Calculated properties

Compound	Symmetry	Case	Functional	Remark	Result	experiment
tetragonal SrSnP	P4/nmm, no. 129	-	r²SCAN+rVV10	-	permittivity at 633 nm (ε1) 7.2; permittivity at 633 nm (ε2) 9.6	-
CsKCaF4	I4mm	-	DFT (r2SCAN)	-	mean electron effective mass 0.55 m_e	-
tetragonal Ba₄Np₃S₁₀	I4/mmm, no. 139	-	r²SCAN+rVV10	-	formation energy -2.12 eV/atom	-
monoclinic Rh₂AuZn₈	C2/m, no. 12	-	DFT (r2SCAN)	-	width of hyperbolic range 0.00 eV; mean interband ε2 from 800 to 2500 nm 40	-
tetragonal LaPt₃As	P4/nmm, no. 129	-	DFT (r2SCAN)	metallic, and in good metals electrons carry most of the heat	bulk over shear modulus 2.52; longitudinal sound speed 4.13 km/s; transverse sound speed 2.10 km/s; mean sound speed 2.36 km/s; Debye temperature 261 K; minimum lattice thermal conductivity 0.64 W/(m K)	-
tetragonal Cs₄AuICl₂	I4/mmm, no. 139	-	r²SCAN+rVV10 shifted to the HSE06 gap	-	refractive index at 589 nm (across c) 1.82; refractive index at 589 nm (along c) 1.81	-
orthorhombic BaSi₂	-	-	DFT (r2SCAN)	-	gap slope with pressure -64.0 meV/GPa; theoretical gap slope with log volume 2.16 eV; theoretical least direct gap slope with log volume 1.87 eV; hydrostatic bulk modulus 33.7 GPa	bulk modulus = 27.9 GPa
monoclinic TaPt₂Se₃	P2₁/m, no. 11	-	r²SCAN+rVV10	-	colour CIELAB (L*) 69; colour CIELAB (a*) -1; colour CIELAB (b*) -4; colour CIELAB (C*) 4	-
monoclinic Rb₂AuF₆	C2/m, no. 12	-	DFT (r2SCAN)	-	mean Bader basin volume (Rb) 24.1 Å³; mean Bader basin volume (Au) 13.2 Å³; mean Bader basin volume (F) 14.8 Å³	-
tetragonal NbV₄W₅	P4/mmm, no. 123	-	DFT (r2SCAN)	-	permittivity at 633 nm (ε1) -1.2; permittivity at 633 nm (ε2) 25	-
monoclinic NaZnInCl₄	P2₁/m, no. 11	-	r²SCAN+rVV10	-	band centre from the valence band top (filled shells, Cl 3p) -2.42 eV	-
Ti4VH10	I4/m	-	DFT (r2SCAN)	-	nearest neighbours (V–H) 1.87 Å; nearest neighbours (Ti–H) 1.90 Å	-
rhombohedral K₃Np₃SnS₈	R-3m, no. 166	-	r²SCAN+rVV10	-	spin polarisation of current 18 %	-
hexagonal CoRu₃	P6₃/mmc, no. 194	-	DFT (r2SCAN)	-	net magnetic moment 0.00 μB/atom	-
cubic TiTaMoRu	F-43m, no. 216	-	DFT (r2SCAN)	-	volume 15.6 Å³/atom	-
orthorhombic KH₃Se₂O₆	Pbcn, no. 60	-	r²SCAN+rVV10	-	formation energy -1.13 eV/atom	formation enthalpy = -1.1479 eV/atom (polycrystal, 298.15 K, solution calorimetry)
orthorhombic Ca₅In₂N₄	Cmce, no. 64	-	DFT (r2SCAN)	-	bulk modulus 72 GPa	-
KLi2AsS4	I-42m	-	r²SCAN shifted to the HSE06 gap	-	refractive index at long wavelengths 2.07; electronic permittivity 4.29; refractive index at 589 nm 2.15; birefringence at long wavelengths 0.032; birefringence at 589 nm 0.037; Abbe number 18	-
VSF3	P21/c	-	r²SCAN+U	-	bulk over shear modulus 2.53; longitudinal sound speed 4.61 km/s; transverse sound speed 2.34 km/s; mean sound speed 2.63 km/s; Debye temperature 319 K; minimum lattice thermal conductivity 0.86 W/(m K)	-
AlB2-type TiB₂	-	-	DFT (r2SCAN)	-	interband ε2 (3 eV) 14; interband ε2 (5 eV) 8.9	-
Au3SbS3	R3c	-	DFT (r2SCAN)	-	energy above hull 3 meV/atom; cohesive energy 3.27 eV/atom; density 8.38 g/cm³; formation energy with spin-orbit coupling -0.158 eV/atom	-
cubic ZrTiMnIr	F-43m, no. 216	-	DFT (r2SCAN)	-	states at the Fermi level per eV per atom of its element (Zr 4d) 0.17; states at the Fermi level per eV per atom of its element (Ti 3d) 0.21; states at the Fermi level per eV per atom of its element (Mn 3d) 0.24; states at the Fermi level per eV per atom of its element (Ir 5d) 0.068	-
tetragonal YNi₂Si₂	P4/nmm, no. 129	-	DFT (r2SCAN)	-	field gradient Vzz (Y) 2.92 ×10²¹ V/m²; field gradient's asymmetry (Y) 0.00	-
monoclinic Gd(SH)S	P2₁/m, no. 11	-	DFT (r2SCAN)	-	quadrupole coupling size (H) 0.152 MHz; highest NQR line (H) 0.115 MHz	-
FrEuBi	P4/nmm	151Eu Mössbauer spectrum	r²SCAN+rVV10	-	isomer shift against EuF3 (Eu) -9.9 mm/s; quadrupole coupling (Eu) 8.21 mm/s; field gradient Vzz (Eu) 6.53 ×10²¹ V/m²; field gradient's asymmetry (Eu) 0.08	-
monoclinic CsBa₂YI₈	P2/m, no. 10	-	r²SCAN+rVV10	-	nearest neighbours (Y–I) 3.01 Å; nearest neighbours (Ba–I) 3.37 Å; nearest neighbours (Cs–I) 3.63 Å	-
monoclinic ordered CoTe₀.₅Se₁.₅	C2/m, no. 12	-	r²SCAN+rVV10	-	permittivity at 633 nm (ε1) 2.3; permittivity at 633 nm (ε2) 17	-
orthorhombic Pb(OH)Cl	Pnma, no. 62	-	DFT (r2SCAN)	-	bulk over shear modulus 2.95; longitudinal sound speed 2.81 km/s; transverse sound speed 1.36 km/s; mean sound speed 1.53 km/s; Debye temperature 175 K; minimum lattice thermal conductivity 0.45 W/(m K)	-
tetragonal Mg₅NiAg₄	P4/mmm, no. 123	-	DFT (r2SCAN)	-	states at the Fermi level 0.35 per eV per atom	-
orthorhombic BaSrAs₃	Cmmm, no. 65	-	r²SCAN+rVV10	-	electrons per atom (filled shells, Ba 5p) 6.0; band centre from the Fermi level (filled shells, Ba 5p) -14.00 eV; electrons per atom (filled shells, As 4s) 1.8; band centre from the Fermi level (filled shells, As 4s) -10.87 eV; electrons per atom (filled shells, As 4p) 4.0; band centre from the Fermi level (filled shells, As 4p) -3.00 eV	-
triclinic C₁₇H₁₆ClN₃O₂	P-1, no. 2	-	r²SCAN+rVV10 shifted to the HSE06 gap	-	refractive index at 589 nm (at 10° from a) 1.54; refractive index at 589 nm (at 46° from b) 2.01; refractive index at 589 nm (at 33° from c) 2.66	-
monoclinic Ti₄AsSe₅	C2/m, no. 12	-	DFT (r2SCAN)	-	electrons per atom (filled shells, Ti 3d) 2.8; band centre from the Fermi level (filled shells, Ti 3d) -2.94 eV; electrons per atom (filled shells, As 4s) 1.6; band centre from the Fermi level (filled shells, As 4s) -12.11 eV; electrons per atom (filled shells, As 4p) 3.9; band centre from the Fermi level (filled shells, As 4p) -4.16 eV	-